DFT results

[PBEsol+D3(BJ)] trigonal HgCdMgSe₃ (P3m1, trigonal): formation energy = -0.59 eV per atom
[DFT-HSE06] CoTiF6 (Fm-3m) (remark: not the ground state): largest spin moment on one atom = 2.792 μB
[DFT-PBE] L10 CuNi: mean Fermi velocity = 3.068 10⁵ m/s
[DFT-PBE] Zr6Fe16Si7 (Fm-3m): lattice constant a = 11.44 Å [observed: a = 11.53 Å (polycrystal, X-ray powder diffraction)]
[DFT-PBE] GaAlBi2 (P3m1), on the lattice of GaAlSb2: lowest optical phonon at the zone centre (negative if imaginary) = 13.04 cm⁻¹
[PET-MAD-S 1.6 (machine-learned potential)] rhombohedral Nb₂TaN₃ (R32, rhombohedral), (0001) biaxial strain, ε = -1% (remark: without LO-TO splitting): highest zone-center phonon frequency = 586 cm⁻¹
[DFT-PBE] spinel Al₂CdO₄: density = 5.025 g/cm³, mean distance to the nearest neighbour = 1.986 Å, lattice constant a = 8.476 Å, mean distance from the Cd site to its 4 nearest neighbours = 2.135 Å
[DFT-PBEsol] zinc blende InN (remark: without LO-TO splitting): highest zone-center phonon frequency = 451 cm⁻¹ [observed: InN (F-43m): highest zone-centre phonon = 457 cm⁻¹ (film, Raman scattering)]